Simulation summary

Crystal & Space group & Case & lab value & Theory & Remark & Result \\
\hline
Zr3Te & Pm-3m & - & - & LDA & doubtful & average v$_{F}$ 3.668 10⁵ m/s \\
hexagonal BaCaCO$_{3}$F$_{2}$ & P6$_{3}$/mmc, hexagonal & - & - & HSE03 & - & theoretical E$_{g}$ 6.62 eV \\
hexagonal zinc molybdenum nitride ZnMoN$_{2}$ & P6$_{3}$/mmc, hexagonal & - & - & PBEsol & without LO-TO splitting & top zone-centre optical mode 724 cm-1 \\
CsBaBr3 & Pnma & - & - & r²SCAN+rVV10+SOC & - & effective mass of electrons 0.57 m_0 \\
hexagonal lanthanum silver arsenide LaAgAs & P6$_{3}$/mmc, hexagonal & - & - & HISS & - & lowest zone-center optical phonon frequency (negative if imaginary) 59.63 cm-1 \\
rhombohedral YInCO & R$\bar{3}$m, rhombohedral & - & - & r2SCAN & - & formation enthalpy -1.36 eV/atom \\
tetragonal lithium thallium bismuth oxide Li$_{2}$TlBiO$_{4}$ & I$\bar{4}$2m, tetragonal & - & - & GAM & doubtful: it relaxed to a cell whose proportions differ from the given one's by over 8%; without LO-TO splitting & top zone-centre optical mode 445 cm-1 \\
monoclinic cesium sodium lithium arsenide Cs$_{2}$Na$_{3}$LiAs$_{2}$ & Pm, monoclinic & - & - & PET-OMat-S (machine-learned potential) & - & shear modulus (VRH average) 5.15 GPa; E$_{Hill}$ 13.69 GPa; Poisson's ratio ν$_{H}$ in the Hill approximation 0.328; longitudinal acoustic velocity (polycrystalline average) 2.564 km s⁻¹; transverse sound velocity v$_{t}$ of the polycrystalline aggregate 1.297 km s⁻¹; Debye temperature (elastic) 134.6 K \\
rhombohedral B$_{4}$PSb$_{3}$ & R3m, rhombohedral & - & - & PBEsol & - & volume 16.2 Å³/atom \\
tetragonal InGaAsSb & P4mm, tetragonal & biaxial ε$_{∥}$ = +1.5%, (001) plane & - & PBEsol & - & volume 25.6 Å³/atom \\
monoclinic Ba$_{2}$N$_{2}$F & C2/c, monoclinic & - & - & rev-vdW-DF2 & - & DOS near E$_{F}$ (about ±0.2 eV) 0.369 states/eV per atom \\
orthorhombic potassium calcium bromide & Cmcm, orthorhombic & - & - & PET-OMat-S (machine-learned potential) & - & volume 33.8 Å³/atom \\
Mg3Zn2Se5 & I-4m2 & +3% uniaxial strain along [110] & - & LDA+U & - & volume 23.6 Å³/atom \\
monoclinic magnesium scandium hafnium nitride MgSc$_{2}$HfN$_{4}$ & P2/m, monoclinic & +1% [100] uniaxial strain & - & r2SCAN & - & maximum first-shell Sc–neighbour separation r$_{max}$ 2.275 angstrom; mean ε$_{trans}$ -0.178 % \\
tetragonal La-Ga compound LaGa$_{4}$ & I4/mmm, tetragonal & - & - & vdW-DF & - & formation enthalpy -0.43 eV/atom \\
orthorhombic indium monosulfide & Pnnm, orthorhombic & biaxially strained by +1% in the (100) plane, cell otherwise fixed & unstrained InS (Pnnm): smallest direct gap = 2.45 eV (single crystal, 290 K, electroreflectance) & HSE06 & - & theoretical direct band gap 2.487 eV \\